## ZrPtSi (F-43m)
PET-MAD-S 1.6+D3(BJ) (machine-learned potential) results
atomic volume: 19 Å^3/atom
lab value: ZrPtSi (Pnma): volume = 16.17 Å³/atom (295 K, diffraction)

## rhombohedral BiFeO3 (bismuth iron oxide) (#161)
DFT (PBEsol) results
remark: not the ground state
atomic volume: 12 Å^3/atom
lab value: volume = 12.47 Å³/atom (295 K, diffraction)

## trigonal Cu2InAlO4 (copper indium aluminum oxide) (#164)
PBE+U+D3(BJ) results
electron band mass: 0.38 m₀

## tetragonal AgCuCrF6 (silver copper chromium fluoride) (#102)
PBE+U results
unit-cell parameter a: 4.953 Å
lattice parameter c: 9.864 Å

## hexagonal TiB2
SevenNet-l3i5 (machine-learned potential) results
atomic volume: 9 Å^3/atom
lab value: volume = 8.59 Å³/atom (diffraction)

## alpha-quartz SiO2 (#154), -3% biaxial strain in the (0001) plane, other dimensions held
DFT (PBE) results
avg. NN distance rNN: 1.623 Å
minimum first-shell coordination distance d_min of Si: 1.623 Å
longest center-to-vertex distance in the Si coordination polyhedron: 1.629 Å

## hexagonal Ag-Cu-Pb compound Ag2CuPb (#187), at 4 GPa
DFT (PBEsol) results
DOS near EF (about ±0.2 eV): 0.325 states/eV per atom

## trigonal W2TaCN2 (#156), at 2 GPa
DFT (PBE) results
DOS near EF (about ±0.4 eV): 0.500 states/eV per atom

## tetragonal Au-Ga-Sn compound AuGaSn (#107)
DFT (PBEsol) results
DOS near EF (about ±0.2 eV): 0.432 states/eV per atom
mean magnitude of the group velocity on the Fermi surface: 10.61 10⁵ m/s

## orthorhombic ZrNiGe2 (zirconium nickel germanide) (#31), +1.5% biaxial strain in the (001) plane
PET-OMAD-S (machine-learned potential) results
atomic volume: 16 Å^3/atom

## BaAl2 (Fd-3m)
DFT (PBEsol) results
E_form: -0.3 eV per atom

## tetragonal Sr2HfRuO6 (strontium hafnium ruthenium oxide) (#87), +0.8% uniaxial strain along [100]
RPBE results
DOS near EF (about ±0.2 eV): 0.292 states/eV per atom
spin polarization near EF: -99.41 %
largest local spin magnetic moment μ_spin: 1.376 Bohr magnetons
ΔE vs. the undeformed cell: 0.499 meV per atom
applied uniaxial stress (σ > 0 for tension): 1.498 GPa

## orthorhombic SnSi2CGe2 (#44)
PBEsol+D3 results
calculated bandgap energy: 0.0 eV

## orthorhombic Hf3SnO8 (hafnium tin oxide) (#47)
DFT (PBEsol) results
density: 10.15 g cm⁻³
avg. NN distance rNN: 2.173 Å
unit-cell parameter a: 3.536 Å
b lattice parameter: 5.040 Å
lattice parameter c: 7.182 Å
avg. NN distance at the Sn site (8 neighbors): 2.192 Å

## tetragonal SrLi4Se2I2 (#123), +4.5% shear strain between [001] and [100]
PET-OMat-S (machine-learned potential) results
ΔE vs. the undeformed cell: 1.482 meV per atom
shear stress: 0.381 GPa

## monoclinic TiGeO4 (#14)
HSEsol results
calculated minimum direct band gap: 3.095 eV

## monoclinic Ag-Cu-Pd-Sn compound AgCuPdSn (#6)
vdW-DF-cx results
DOS near EF (about ±0.2 eV): 0.359 states/eV per atom

## tetragonal Nb4RbO5F (#123)
DFT (PBEsol) results
DOS near EF (about ±0.4 eV): 0.237 states/eV per atom

## monoclinic In4PO4I (#12)
r2SCAN meta-GGA results
atomic volume: 19 Å^3/atom

## trigonal ReMoS2Se2 (#156)
PW91 results
DOS near EF (about ±0.2 eV): 0.481 states/eV per atom

## CsCrP2Te7 (C2), +2% uniaxial strain along [100], other dimensions held
DFT (PBE) results
largest local spin magnetic moment μ_spin: 2.860 Bohr magnetons
ΔE vs. the undeformed cell: 1.600 meV per atom
applied uniaxial stress (σ > 0 for tension): 0.662 GPa

## Mg2AsBr (R3m)
PET-OMat-S (machine-learned potential) results
arithmetic mean of the Voigt and Reuss shear moduli: 8.95 GPa
Young's modulus (Voigt–Reuss–Hill average): 23.55 GPa
C11: 56.42 GPa
C12: 33.22 GPa
C13: 8.56 GPa
C33: 19.09 GPa

## WMo7N8 (P2/m), +3% uniaxial strain along [100], other dimensions held
DFT (PBE) results
avg. NN distance rNN: 2.180 Å
minimum first-shell coordination distance d_min of N: 2.160 Å
longest center-to-vertex distance in the N coordination polyhedron: 2.249 Å

## beta-Sn3N4, -3% biaxial strain in the (0001) plane
revPBE+D3(BJ) results
ΔE vs. the undeformed cell: 19.10 meV per atom
mean in-plane normal stress in the tension-positive convention: -6.050 GPa

## SnS2 (tin sulfide), 2D form, +4% biaxial strain in its plane
DFT (PBEsol) results
remark: doubtful
harmonic average of the effective mass of holes over crystal directions: 1.828 m₀

## scrutinyite-type SnO2
PBE+D3 results
calculated minimum direct band gap: 0.779 eV
lab value: SnO2 (Pbcn): band gap = 3.74 eV (film, optical transmission)

## tetragonal CsRbSnI6 (cesium rubidium tin iodide) (#131)
DFT (PBE) results
remark: doubtful: it includes the strain energy of another functional's geometry
E_form: -1.0 eV per atom

## tetragonal RuNiSi2 (ruthenium nickel silicide) (#123)
DFT (PBEsol) results
E_form: -0.5 eV per atom

## trigonal Nb5MoCN5 (#156), at 8 GPa
TPSS results
calculated bandgap energy: 0.0 eV

## beta-Si3N4
DFT (PBEsol) results
calculated minimum direct band gap: 4.235 eV
lab value: Si3N4 (γ, spinel, Fd-3m): band gap = 5.05 eV

## hexagonal In-Y-Li compound InY6Li (#187)
DFT (PBE) results
lowest ω_opt(Γ) (< 0 if imaginary): -51.11 1/cm

## orthorhombic Pd-In-Cu-Sn compound Pd3In2CuSn2 (#25)
DFT (PBEsol) results
atomic volume: 18 Å^3/atom